Simulation summary

Ca$_{2}$PbTiO$_{6}$ (I4/m, no. 87) was studied in DFT (PBE), where its mean atomic volume equals 13.1 Å³/atom. TiWCo$_{4}$ (F$\bar{4}$3m, no. 216) (+2.25% biaxial strain in the (111) plane) was studied in DFT (PBE), where its mean atomic volume equals 12.4 Å³/atom. In experiments on Al (Fm-3m) at ambient pressure, the volume is 16.60 Å³/atom (diffraction). Within SevenNet-l3i5 (machine-learned potential), Al (aluminum) (Fm$\bar{3}$m, no. 225) (at 6 GPa) is found to have a mean atomic volume of 15.4 Å³/atom. Measurements on Rh (Fm-3m) find a volume of 13.75 Å³/atom (diffraction). Rh (rhodium) (Fm$\bar{3}$m, no. 225) was studied in optB88-vdW, where its mean atomic volume equals 14.1 Å³/atom. Pb2ZrTiO6 (P4mm) was studied in DFT (PBE), where its mean atomic volume equals 14.2 Å³/atom. Within MACE-MPA-0 (machine-learned potential), Ca$_{2}$Zn$_{5}$O$_{7}$ (R3m, no. 160) is found to have a mean atomic volume of 14.0 Å³/atom. Within GFN1-xTB (tight binding), CuPt-ordered GaAlAs2 (R3m) is found to have a mean atomic volume of 22.8 Å³/atom. Within DFT (PBEsol), VCo4Ni3Si4 (Pm) is found to have a mean atomic volume of 10.7 Å³/atom. IrCu (P-6m2) was studied in PET-OMat-S (machine-learned potential), where its mean atomic volume equals 13.5 Å³/atom. CoNi$_{3}$Si$_{8}$ (Pmmm, no. 47) (+2.4% uniaxial strain along [001]) was studied in MACE-MPA-0 (machine-learned potential), where its mean atomic volume equals 13.4 Å³/atom. Ga2InBAs4 (Pm) was studied in GFN1-xTB (tight binding), where its mean atomic volume equals 21.2 Å³/atom. Within AM05, Ba$_{2}$TiNbO$_{6}$ (P4/mmm, no. 123) (at 7.5 GPa) is found to have a mean atomic volume of 12.7 Å³/atom.